Calculated properties

NaLi3PtO4 [P1] / r²SCAN / density: 5.055 g/cm3 / mean NN distance: 1.954 Å / a-axis length: 5.092 Å / lattice constant b: 5.305 Å / c-axis lattice parameter: 7.722 Å
AlAgPtSc [F4̄3m] / r²SCAN / density: 9.331 g/cm3 / mean NN distance: 2.788 Å / a-axis length: 6.438 Å / mean distance between the silver site and the 8 closest atoms: 2.788 Å
InMn₅ [Cmmm] / GGA-PBEsol / density: 8.761 g/cm3 / mean NN distance: 2.417 Å / a-axis length: 3.833 Å / lattice constant b: 10.08 Å / c-axis lattice parameter: 3.822 Å / mean distance between the indium site and the 14 closest atoms: 2.762 Å
CrMg₂CaSe₄ [Fmmm] / HSE (remark: not the ground state) / density: 4.370 g/cm3 / mean NN distance: 2.671 Å / a-axis length: 5.645 Å / c-axis lattice parameter: 10.89 Å / mean distance between the chromium site and the 6 closest atoms: 2.732 Å
IrCoLaAsP [C222] / r²SCAN / density: 9.235 g/cm3 / mean NN distance: 2.484 Å / a-axis length: 5.458 Å / lattice constant b: 11.95 Å / c-axis lattice parameter: 5.471 Å / mean distance between the cobalt site and the 4 closest atoms: 2.346 Å
VMo2 [P-3m1] / r²SCAN / density: 9.050 g/cm3 / mean NN distance: 2.672 Å / a-axis length: 4.361 Å / c-axis lattice parameter: 2.705 Å / minimum nearest-neighbour distance for Mo: 2.668 Å
perovskite potassium metatantalate, +1% isotropic strain within the (110) plane / HSE / density: 6.925 g/cm3 / mean NN distance: 2.162 Å / smallest first-neighbour distance of tantalum: 1.998 Å / largest Ta–ligand distance in the first coordination shell: 2.014 Å / out-of-plane strain ε_⊥ for the (110) orientation: -0.644 %; vs experiment: unstrained KTaO3 (cubic perovskite, Pm-3m): density 7.012 g/cm³
InFeRuTa [F4̄3m] / r²SCAN / density: 12.50 g/cm3 / mean NN distance: 2.693 Å / a-axis length: 6.219 Å / mean distance between the indium site and the 8 closest atoms: 2.693 Å
ZrMo₂Se₅Te [P3m1] / r2SCAN+rVV10 / density: 6.530 g/cm3 / mean NN distance: 2.615 Å / a-axis length: 3.533 Å / c-axis lattice parameter: 18.95 Å / mean distance between the molybdenum site and the 6 closest atoms: 2.616 Å
Al₂HfZr₃C₂ [P3̄m1] / GGA-PBEsol / density: 6.537 g/cm3 / mean NN distance: 2.457 Å / a-axis length: 3.278 Å / c-axis lattice parameter: 28.95 Å / mean distance between the hafnium site and the 3 closest atoms: 2.256 Å
AgK₄RbAs₂ [R3̄m] / HSE / density: 3.093 g/cm3 / mean NN distance: 3.120 Å / a-axis length: 5.770 Å / c-axis lattice parameter: 27.91 Å / mean distance between the silver site and the 2 closest atoms: 2.523 Å
ZnAuAs [P4/nmm] / r²SCAN / density: 9.622 g/cm3 / mean NN distance: 2.649 Å
Cd6Co [R-3] / GGA-PBEsol / density: 9.424 g/cm3 / mean NN distance: 2.809 Å / a-axis length: 7.848 Å / c-axis lattice parameter: 7.268 Å / mean distance between the cobalt site and the 12 closest atoms: 2.924 Å
GaCo₃ [Pm3̄m], -1% isotropic strain within the (001) plane / GGA-PBEsol / density: 9.307 g/cm3 / mean NN distance: 2.474 Å / smallest first-neighbour distance of gallium: 2.474 Å / largest Ga–ligand distance in the first coordination shell: 2.508 Å / out-of-plane strain ε_⊥ for the (001) orientation: 1.672 %
GaNiNb₆ [Pm3̄] / r²SCAN / density: 8.527 g/cm3 / mean NN distance: 2.581 Å / a-axis length: 5.112 Å / mean distance between the niobium site and the 14 closest atoms: 2.970 Å
HfNi7 [P-6m2] / r²SCAN / density: 10.57 g/cm3 / mean NN distance: 2.473 Å / a-axis length: 5.096 Å / c-axis lattice parameter: 4.117 Å / mean distance between the hafnium site and the 12 closest atoms: 2.566 Å
HfAl2F8 [C2/m] / GGA-PBEsol / density: 4.259 g/cm3 / a-axis length: 8.433 Å / lattice constant b: 6.859 Å / c-axis lattice parameter: 5.184 Å / lattice parameter β (conventional cell): 90.85 ° / mean distance between the aluminum site and the 5 closest atoms: 1.933 Å
TiW₃S₈ [P6̄m2] / rev-vdW-DF2 / density: 6.519 g/cm3 / mean NN distance: 2.418 Å / a-axis length: 3.202 Å / c-axis lattice parameter: 24.55 Å / mean distance between the titanium site and the 6 closest atoms: 2.405 Å
InC4S2F2 [P-1] / rev-vdW-DF2 / density: 3.226 g/cm3 / mean NN distance: 1.597 Å / a-axis length: 4.736 Å / lattice constant b: 6.537 Å / c-axis lattice parameter: 9.422 Å / mean first-shell distance ⟨R⟩ for the S site: 1.756 Å
Ni₅PtCo₄ [C2/m] / GGA-PBEsol / density: 11.01 g/cm3 / mean NN distance: 2.438 Å / a-axis length: 12.76 Å / lattice constant b: 3.482 Å / c-axis lattice parameter: 4.999 Å / lattice parameter β (conventional cell): 100.3 °
ZrCdN₂ [I4₁/amd] / GGA-PBEsol / density: 7.541 g/cm3 / mean NN distance: 2.223 Å / a-axis length: 4.530 Å / c-axis lattice parameter: 9.942 Å / mean distance between the cadmium site and the 6 closest atoms: 2.444 Å
Ag₂SiTe₃ [Cc] / HSE / density: 5.680 g/cm3 / mean NN distance: 2.595 Å / a-axis length: 7.546 Å / lattice constant b: 13.57 Å / c-axis lattice parameter: 7.457 Å / lattice parameter β (conventional cell): 106.3 °
V6SnSi [Pm-3] / r²SCAN / density: 6.751 g/cm3 / mean NN distance: 2.362 Å / a-axis length: 4.810 Å / mean distance between the silicon site and the 12 closest atoms: 2.656 Å
Ni₅Zn [Cmmm] / GGA-PBEsol / density: 9.279 g/cm3 / mean NN distance: 2.446 Å / a-axis length: 3.502 Å / lattice constant b: 10.49 Å / c-axis lattice parameter: 3.496 Å / mean distance between the zinc site and the 12 closest atoms: 2.487 Å
Au₂Ca₄Se [P2₁/m] / r²SCAN / density: 4.909 g/cm3 / mean NN distance: 2.845 Å / a-axis length: 7.238 Å / lattice constant b: 7.065 Å / c-axis lattice parameter: 8.620 Å / lattice parameter β (conventional cell): 103.6 °
SnCdPb₂S₄ [I4/mmm] / r²SCAN / density: 6.497 g/cm3 / mean NN distance: 2.760 Å / a-axis length: 5.854 Å / c-axis lattice parameter: 23.08 Å
Ag₂MgGeTe₄ [P1] / HSE / density: 5.328 g/cm3 / mean NN distance: 2.668 Å / a-axis length: 7.744 Å / lattice constant b: 7.772 Å / c-axis lattice parameter: 9.014 Å
Ir2HgGa [P42/mmc] / r²SCAN / density: 17.37 g/cm3 / mean NN distance: 2.662 Å / a-axis length: 6.383 Å / c-axis lattice parameter: 6.146 Å
Br (elemental bromine) [Cmce] / r2SCAN+D3(BJ) / density: 4.248 g/cm3 / mean NN distance: 2.354 Å / a-axis length: 6.859 Å / lattice constant b: 4.194 Å / c-axis lattice parameter: 8.686 Å / mean first-shell distance ⟨R⟩ for the Br site: 2.354 Å; vs experiment: density 3.937 g/cm³ (solid, 265.9 K, solid at melting point), a = 6.598, b = 4.493, c = 8.701 Å (80 K, diffraction, on the paper's own axes)
In4AlP3Sb2 [Imm2] / r²SCAN / density: 4.862 g/cm3 / mean NN distance: 2.603 Å / a-axis length: 4.288 Å / lattice constant b: 4.317 Å / c-axis lattice parameter: 30.35 Å / mean distance between the phosphorus site and the 4 closest atoms: 2.566 Å
In3Ga2As5 [P4/mmm] / GGA-PBEsol / density: 6.243 g/cm3 / mean NN distance: 2.628 Å / a-axis length: 3.655 Å / c-axis lattice parameter: 17.09 Å / mean first-shell distance ⟨R⟩ for the As site: 3.373 Å
HfK₂Cs₂Se₄ [C222] / r²SCAN / density: 3.145 g/cm3 / mean NN distance: 2.928 Å / a-axis length: 7.579 Å / lattice constant b: 14.89 Å / c-axis lattice parameter: 7.843 Å / mean distance between the potassium site and the 4 closest atoms: 3.205 Å